Within r²SCAN, hexagonal Ta2AuAl3 (P63/mmc) is found to have a shear modulus G of 111 GPa and a Young's modulus E of 276 GPa.

LTO La2NiO4 was studied in r2SCAN+U, where its cell volume per atom equals 14 A^3/atom. Experimentally, it has a volume of 13.39 Å³/atom (diffraction).